crystal	space group	case	method	remark	result	experimental value
NiAs-type titanium arsenide	P6₃/mmc	strained +4.5% in shear between [11-20] and [1-100]	r2SCAN	-	density of electronic states g(E) within roughly 0.2 eV on either side of the Fermi level 0.750 states/eV per atom; average v_F 3.135 10⁵ m/s; orientationally averaged unscreened plasma frequency 3.448 eV; bulk resistivity × MFP, directional mean 13.80 10⁻¹⁶ Ω m²; strain energy 6.455 meV atom⁻¹; tangential stress 2.638 GPa	-
ZrScY₂P₄	P2/m	-	PBEsol	-	lowest zone-center optical phonon frequency (negative if imaginary) 123.1 1/cm; λ 0.217; electron mean free path λ (300 K) 13.79 nm	-
CrSi2-type tantalum digermanide	-	-	r2SCAN-L	-	average volume per atom 16.2 A^3/atom	volume 15.79 Å³/atom (diffraction)
HfZr2Zn3	P4/mmm	-	SOGGA	-	density of electronic states g(E) within roughly 0.2 eV on either side of the Fermi level 0.235 states/eV per atom	-
Al₃Ti₄	P6/mmm	-	HISS	-	lowest zone-center optical phonon frequency (negative if imaginary) 156.3 1/cm	-
Al₄ZnTi₅	P4/mmm	-	r2SCAN+rVV10	doubtful: it includes the strain energy of another functional's geometry	E_f -0.41 eV atom⁻¹	-
SnCuZr₂	P4/mmm	-	HSE06	without LO-TO splitting	highest Γ-point phonon frequency 247 1/cm	-
Hf₂NbTa₃C₆	P3m1	-	PBEsol	-	density of electronic states g(E) within roughly 0.4 eV on either side of the Fermi level 0.291 states/eV per atom; G_Hill 225.8 GPa; aggregate Young's modulus Y (VRH) 544.4 GPa; c11 597.4 GPa; c12 143.9 GPa; c13 182.7 GPa	-
Ca₂LiNS	P4/mmm	-	PET-OMat-S (machine-learned potential)	-	E_f -1.25 eV atom⁻¹	-
scheelite scandium vanadate	-	+0.75% isotropic strain within the (001) plane	r2SCAN	-	average volume per atom 10.5 A^3/atom	unstrained ScVO4 (I41/amd): volume 11.72 Å³/atom (diffraction)
Hf6NiPt	Pm-3	-	PBEsol	-	lowest zone-center optical phonon frequency (negative if imaginary) 67.83 1/cm	-
BN	F-43m	-	LDA	-	ε_∞ (isotropic average) 4.529; mean long-wavelength refractive index 2.128; Δn (n_e − n_o) 0.000	electronic permittivity 4.5, refractive index 2.1 (zinc blende, 300 K, infrared); BN (hexagonal layered (hBN), P63/mmc): size of the birefringence 0.9 (single crystal, at 250 nm, optically negative, imaging spectroscopic ellipsometry)
aluminum antimonide	P4₂/mnm	-	r2SCAN	-	total (electronic + ionic) dielectric constant 11.0	AlSb (zincblende, F-43m): static permittivity 11
YIn₂Sc₂N₅	R-3m	-	HSE06	-	theoretical E_g^dir 2.260 eV	-
AlGaAu₂O₄	P-6m2	-	r2SCAN	without LO-TO splitting	highest Γ-point phonon frequency 785 1/cm	-
vanadium sesquisulfide	R-3c	-	r2SCAN	-	ρ 4.230 g/cm³; mean nearest-neighbour distance 2.332 Å; length of lattice vector a 5.686 Å; c 16.66 Å; mean distance between the sulfur site and the 4 closest atoms 2.356 Å	V2S3 (phase not stated): density 4.72 g/cm³ (294 K)
In₂CrSbO₈	Cmmm	-	HSE06	without LO-TO splitting	highest Γ-point phonon frequency 799 1/cm	-
PH₂F₃	Cmcm	-	HSE06+D3	without LO-TO splitting	highest Γ-point phonon frequency 2658 1/cm	-
Mo₂Hf₂C₃	I4/mmm	-	SevenNet-0 (machine-learned potential)	-	lowest zone-center optical phonon frequency (negative if imaginary) 102.4 1/cm	-
Al₂Ni	Cmcm	-	HSE12s	-	average volume per atom 13.1 A^3/atom	-
Zn₄BeS₄Te	R3m	-	MACE-MPA-0 (machine-learned potential)	-	E_f -0.71 eV atom⁻¹	-
AlInSc₂N₄	P2/m	-	N12	-	average volume per atom 10.7 A^3/atom	-
Ni₂HfSi₂	I4/mmm	-	r2SCAN	-	average volume per atom 13.3 A^3/atom	-
SnCGe₂	P-4m2	-	LDA	-	average volume per atom 18.7 A^3/atom	-